DFT results

At the DFT-PBEsol level, trigonal CdS (space group P3m1) (remark: without LO-TO splitting) shows a highest-frequency Γ mode without LO–TO splitting of 297 cm^-1. In the lab, CdS (F-43m) shows a highest zone-centre phonon of 246 cm⁻¹ (film, 4.1 nm, 100 K, in situ resonant Raman). According to SOGGA, trigonal Ga3InP3Sb (space group P3m1) (remark: without LO-TO splitting) has a highest-frequency Γ mode without LO–TO splitting of 366 cm^-1. According to PET-OMat-S+D3(BJ) (machine-learned potential), trigonal Mn2MgO8 (space group P-3m1) (remark: without LO-TO splitting) has a highest-frequency Γ mode without LO–TO splitting of 1013 cm^-1. At the PBEsol+D3(BJ) level, TeAsCl (space group P3m1) (remark: without LO-TO splitting) shows a highest-frequency Γ mode without LO–TO splitting of 252 cm^-1. According to HSE06+D3, bromoform (CHBr3) (space group P63) (under 4.5 GPa) (remark: without LO-TO splitting) has a highest-frequency Γ mode without LO–TO splitting of 3182 cm^-1. At the EAM (force field) level, tetragonal Ni2CoFe (space group I4/mmm) (remark: without LO-TO splitting) shows a highest-frequency Γ mode without LO–TO splitting of 312 cm^-1. According to DFT (LDA), tetragonal CdAgSbS4 (space group I-4) (remark: doubtful: it relaxed to a cell whose proportions differ from the given one's by over 8%; without LO-TO splitting) has a highest-frequency Γ mode without LO–TO splitting of 346 cm^-1. According to EAM (force field), hexagonal Co7Mo (space group P-6m2) (remark: without LO-TO splitting) has a highest-frequency Γ mode without LO–TO splitting of 306 cm^-1. At the DFT-PBEsol level, monoclinic InSiGe2C3N (space group Pm) (remark: without LO-TO splitting) shows a highest-frequency Γ mode without LO–TO splitting of 788 cm^-1. According to PET-OMat-S (machine-learned potential), orthorhombic Ni5Ta3 (space group Cmmm) (remark: without LO-TO splitting) has a highest-frequency Γ mode without LO–TO splitting of 229 cm^-1. At the DFT-PBEsol level, tetragonal Fe2USi2 (space group I4/mmm) (under biaxial strain of +0.75% in the (001) plane) (remark: without LO-TO splitting) shows a highest-frequency Γ mode without LO–TO splitting of 470 cm^-1. According to DFT-PBEsol, hexagonal NpN (space group P63/mmc) (remark: without LO-TO splitting) has a highest-frequency Γ mode without LO–TO splitting of 388 cm^-1. According to EAM (force field), WCo2Ni (space group I-4m2) (remark: without LO-TO splitting) has a highest-frequency Γ mode without LO–TO splitting of 290 cm^-1. According to MACE-MPA-0 (machine-learned potential), monoclinic Ru4ZrSc3 (space group C2/m) (remark: without LO-TO splitting) has a highest-frequency Γ mode without LO–TO splitting of 239 cm^-1. According to PET-MAD-S 1.6 (machine-learned potential), Sn3Mg2SeTe4 (space group R3m) (remark: without LO-TO splitting) has a highest-frequency Γ mode without LO–TO splitting of 246 cm^-1. At the DFT-PBEsol level, tetragonal In3Ni2Co (space group P4/mmm) (remark: without LO-TO splitting) shows a highest-frequency Γ mode without LO–TO splitting of 197 cm^-1. According to DFT-PBEsol, SnGePb10 (space group P3m1) (remark: without LO-TO splitting) has a highest-frequency Γ mode without LO–TO splitting of 162 cm^-1. According to N12, rhombohedral AuSr2P (space group R3m) (remark: without LO-TO splitting) has a highest-frequency Γ mode without LO–TO splitting of 219 cm^-1. According to SevenNet-l3i5+D3(BJ) (machine-learned potential), C6H3F3 (space group C2/c) (at 4.5 GPa) (remark: doubtful: it relaxed to a cell whose proportions differ from the given one's by over 8%; without LO-TO splitting) has a highest-frequency Γ mode without LO–TO splitting of 3286 cm^-1. According to MACE-MPA-0 (machine-learned potential), Ti7Rh6 (space group R-3m) (remark: without LO-TO splitting) has a highest-frequency Γ mode without LO–TO splitting of 312 cm^-1. According to PET-OMat-S (machine-learned potential), rhombohedral Li2SiTeO6 (space group R3) (remark: without LO-TO splitting) has a highest-frequency Γ mode without LO–TO splitting of 703 cm^-1. According to PET-OMat-S (machine-learned potential), trigonal NbRu2VN4 (space group P3m1) (remark: without LO-TO splitting) has a highest-frequency Γ mode without LO–TO splitting of 630 cm^-1. According to PET-OMat-S (machine-learned potential), trigonal Ti2WSiC4 (space group P3m1) (remark: without LO-TO splitting) has a highest-frequency Γ mode without LO–TO splitting of 772 cm^-1. At the DFT-PBEsol level, V7Cu (space group Im-3m) (remark: without LO-TO splitting) shows a highest-frequency Γ mode without LO–TO splitting of 309 cm^-1. According to rVV10, monoclinic Mo4Se2TeS5 (space group Cm) (remark: without LO-TO splitting) has a highest-frequency Γ mode without LO–TO splitting of 411 cm^-1. At the PET-OMat-S (machine-learned potential) level, tetragonal In3P2As (space group I4/mmm) (remark: without LO-TO splitting) shows a highest-frequency Γ mode without LO–TO splitting of 210 cm^-1. At the DFT-PBEsol level, orthorhombic SnCoCuTe4 (space group Imma) (remark: without LO-TO splitting) shows a highest-frequency Γ mode without LO–TO splitting of 233 cm^-1. According to MACE-MPA-0 (machine-learned potential), RhCo3Ni2Cu6 (space group I4/mmm) (remark: without LO-TO splitting) has a highest-frequency Γ mode without LO–TO splitting of 246 cm^-1. At the PET-OMat-S (machine-learned potential) level, tetragonal Tl5Hf4Sc (space group P4/mmm) (remark: without LO-TO splitting) shows a highest-frequency Γ mode without LO–TO splitting of 181 cm^-1. According to SevenNet-0 (machine-learned potential), rhombohedral InLuSe2 (space group R-3m) (remark: without LO-TO splitting) has a highest-frequency Γ mode without LO–TO splitting of 157 cm^-1. According to rVV10, monoclinic C18H8N4O2 (space group P21/c) (remark: without LO-TO splitting) has a highest-frequency Γ mode without LO–TO splitting of 3132 cm^-1. At the MACE-MPA-0 (machine-learned potential) level, tetragonal Pt3Ti5 (space group P4/mmm) (remark: doubtful: it relaxed to a cell whose proportions differ from the given one's by over 8%; without LO-TO splitting) shows a highest-frequency Γ mode without LO–TO splitting of 326 cm^-1.